First-principles data

Crystal	Symmetry	System	expt.	Theory	Remark	Result
InAlSb2	P-4m2	[100] axis strained uniaxially by -1%	-	PBE+D3(BJ)	-	lowest optical phonon frequency at Γ (imaginary shown as negative) 47.15 cm-1
NiGeSe2	P4mm	on the lattice of PbGeSe2	-	r2SCAN+rVV10	-	magnetic moment 0.33 μB per atom
SiGe5N8	Pm	[010] axis strained uniaxially by -0.5%	-	DFT-PBEsol	-	lattice parameter a 7.977 angstrom; unit-cell parameter b 3.037 angstrom; lattice parameter c 7.991 angstrom; density ρ 4.979 g/cm^3; mean distance to the closest neighbouring atom 1.804 angstrom; smallest first-neighbour distance of germanium 1.818 angstrom
PtNi3	Pmmm	-	-	DFT-PBEsol	-	enthalpy of formation -0.03 eV/atom
B4N3P	Cm	biaxially strained by +1.5% in the (001) plane	-	DFT-PBEsol	-	cell volume per atom 7.4 Å³/atom
Al4PSbAs2	I-4	biaxially strained by +2.4% in the (110) plane	-	RPBE	-	calculated band gap E_g 1.02 eV
Ge2ZrNbO6	Pmm2	-	-	DFT-PBEsol	-	enthalpy of formation -2.12 eV/atom
BaSrAs	I4/mmm	-	-	SCAN	doubtful: it includes the strain energy of another functional's geometry	enthalpy of formation -0.94 eV/atom
MoPt2	Immm	-	a = 2.765, b = 3.938, c = 8.296 Å (diffraction, on the paper's own axes)	DFT-PBE	-	lattice parameter a 2.780 angstrom; unit-cell parameter b 3.973 angstrom; lattice parameter c 8.357 angstrom; density ρ 17.49 g/cm^3; mean distance to the closest neighbouring atom 2.746 angstrom; smallest first-neighbour distance of platinum 2.729 angstrom
W2TaN3	Immm	-	-	DFT-PBEsol	-	cell volume per atom 10.2 Å³/atom
iron orthosilicate spinel	-	biaxially strained by -3% in the (001) plane	unstrained Fe2SiO4 (Pnma): ordered moment = 4.4 μB (single crystal, for Fe, single-crystal neutron diffraction)	DFT-PBE	-	D(E) averaged from about 0.4 eV below to about 0.4 eV above E_F 0.415 states/eV per atom; spin polarization near E_F -98.74 %; max. atomic spin moment m_s 3.572 Bohr magnetons; average in-plane stress (tensile positive) -10.94 GPa
Zr3HfO8	P4/mmm	-	-	r2SCAN+SOC	-	cell volume per atom 10.9 Å³/atom